Task: estimate the DFT (r2SCAN) result for MgCd2Zn3Te6 in Cm (-2.25% biaxial strain in the (010) plane).
Answer: largest Mg–ligand distance in the first coordination shell 2.755 Å and (010) out-of-plane strain 2.003 %

Q: What does PBEsol+DMFT give for rhombohedral Rh$_3$PO$_7$ in R3m, No. 160?
A: The largest screened d-shell local moment in the paramagnetic phase is 0.430 μB, the maximum instantaneous local moment of a d shell is 1.438 μB and the quasiparticle mass enhancement is 1.688.

Task: estimate the DFT (LDA) result for trigonal TiMoReSe$_6$ in P3m1, No. 156.
Answer: calculated VBM–CBM gap 0.00 eV

Q: What does DFT (LDA) give for tetragonal Nb$_4$Fe$_2$NiPtSn$_4$ in I$\bar{4}$, No. 82 (remark: doubtful: it includes the strain energy of another functional's geometry)?
A: The formation energy from the elements is -0.34 eV per atom.

Task: estimate the DFT (r2SCAN) result for trigonal ordered TaW$_{0.5}$Mo$_{0.5}$N$_2$ in P3m1, No. 156 (at a pressure of 4 GPa).
Answer: cell parameter a 2.873 Å, unit-cell parameter c 11.58 Å, density 13.99 g/cm3, avg. NN distance r$_{NN}$ 2.172 Å, minimum distance from Mo to its nearest neighbors 2.185 Å and largest Mo–ligand distance in the first coordination shell 2.268 Å

Task: estimate the DFT-PBEsol result for orthorhombic Nb$_5$Ir$_7$ in Pmm2, No. 25 (at a pressure of 8 GPa).
Answer: V/N 14.9 Å³ per atom

Q: What does RS-DDH give for Rb2Na3Br5 in C2/m?
A: The calculated VBM–CBM gap is 6.84 eV.

Task: estimate the r²SCAN+SOC result for CuS in P3m1.
Answer: V/N 17.3 Å³ per atom
In the lab, CuS (P63/mmc) shows a volume of 17.04 Å³/atom (diffraction).

Q: What does HSE06+D3 give for ε-TeI$_4$ (-2.4% (001) biaxial strain)?
A: The strain energy per atom is 2.047 meV per atom and the avg. in-plane stress (+ = tension) is -0.312 GPa.

Task: estimate the DFT (r2SCAN) result for a sheet of InB3N2P2 (remark: doubtful).
Answer: ionization potential (IP) 5.01 eV

Q: What does SCAN give for RuPdGe2Si2 in R-3m (remark: doubtful: it includes the strain energy of another functional's geometry)?
A: The formation energy from the elements is -0.21 eV per atom.

Q: What does rSCAN give for Al4BN4Sb in R3m (remark: doubtful: it includes the strain energy of another functional's geometry)?
A: The formation energy from the elements is -0.94 eV per atom.

Task: estimate the SCAN result for NaAlSiSe4 in I-4.
Answer: conduction-band effective mass 0.73 m_e

Task: estimate the DFT (LDA) result for tetragonal UPd2Si2 in I4/mmm, no. 139 (biaxially strained by +2.4% in the (001) plane).
Answer: V/N 16.4 Å³ per atom
Experimentally, unstrained UPd2Si2 (I4/mmm) has a volume of 17.67 Å³/atom (diffraction).

Q: What does DFT (LDA) give for tetrataenite (NiFe)?
A: The V/N is 10.3 Å³ per atom.
Experiment gives it a volume of 11.49 Å³/atom (diffraction).

Task: estimate the hybrid DFT (HSE06) result for rhombohedral CaSnS$_2$ in R$\bar{3}$m, No. 166.
Answer: calculated VBM–CBM gap 1.82 eV

Q: What does DFT-PBEsol give for orthorhombic SrBi$_2$S$_4$ in Cmcm, No. 63 (remark: doubtful: two programs disagree under PBEsol)?
A: The Im(ñ) at 589 nm is 0.913.

Task: estimate the rev-vdW-DF2 result for monoclinic GeO$_2$ in P2$_1$/c, No. 14.
Answer: V/N 17.5 Å³ per atom
Measurements on GeO2 (P42/mnm) find a volume of 9.22 Å³/atom (diffraction).

Task: estimate the r²SCAN+D3(BJ) result for monoclinic C$_2$F$_4$ in P2$_1$/c, No. 14 (at a pressure of 2 GPa).
Answer: calculated VBM–CBM gap 5.67 eV

Task: estimate the hybrid DFT (HSE06) result for trigonal In$_2$Al$_4$As$_5$Sb in P3m1, No. 156.
Answer: V/N 25.7 Å³ per atom

Q: What does DFT (r2SCAN) give for tetragonal YCr$_2$Ge$_2$ in I4/mmm, No. 139 (with the lattice vectors of YCr$_2$Si$_2$)?
A: The total magnetic moment per atom is 0.00 μB per atom.

Task: estimate the hybrid DFT (HSE06) result for cubic CsMnBr$_3$ in Pm$\bar{3}$m, No. 221.
Answer: calculated VBM–CBM gap 4.02 eV

Q: What does PBEsol+DMFT give for TiNiSi-type MnCoSi (+1% (001) biaxial strain)?
A: The largest screened d-shell local moment in the paramagnetic phase is 2.665 μB and the maximum instantaneous local moment of a d shell is 3.043 μB.

Q: What does DFT (r2SCAN) give for tetragonal Mo$_4$CrMn$_3$ in P4/mmm, No. 123 (+2% (001) biaxial strain) (remark: doubtful)?
A: The (001) out-of-plane strain is -2.313 %.

Task: estimate the DFT-PBEsol result for Nb4GaC2 in R-3m (+1% uniaxial strain along [11-20]).
Answer: N(E) within ~0.2 eV of E$_F$ 0.412 states/eV per atom, strain energy per atom 1.274 meV per atom and σ (uniaxial, tension positive) 2.868 GPa

Q: What does HSE06+D3 give for monoclinic C$_7$H$_8$N$_4$Te in P2$_1$, No. 4 ((010) plane strained biaxially by -3%, remaining dimensions unchanged)?
A: The conduction-band effective mass is 4.13 m_e.

Q: What does RS-DDH give for CO2 in R-3c (at 1 GPa)?
A: The calculated smallest direct gap is 11.65 eV.

Task: estimate the PET-OMat-S (machine-learned potential) result for hexagonal Hf$_3$Zr$_3$PtSb$_2$ in P$\bar{6}$2m, No. 189.
Answer: V/N 21.8 Å³ per atom

Task: estimate the PET-OMat-S (machine-learned potential) result for Sb2B2PAs3 in Cm (remark: without LO-TO splitting).
Answer: highest phonon wavenumber at q = 0 (without LO–TO splitting) 721 cm-1

Task: estimate the HSE12s result for Sn2SSe in P-4m2.
Answer: calculated VBM–CBM gap 0.00 eV

Q: What does optPBE-vdW give for monoclinic Rh$_2$CoSe$_6$ in C2/m, No. 12?
A: The N(E) within ~0.2 eV of E$_F$ is 0.295 states/eV per atom.

Task: estimate the MACE-MPA-0 (machine-learned potential) result for tetragonal Ti$_4$N$_2$O$_5$ in I4cm, No. 108 (with the lattice vectors of Zr$_4$N$_2$O$_5$).
Answer: wavenumber of the lowest-lying optical phonon at the Brillouin zone centre (negative if imaginary) -100.2 cm-1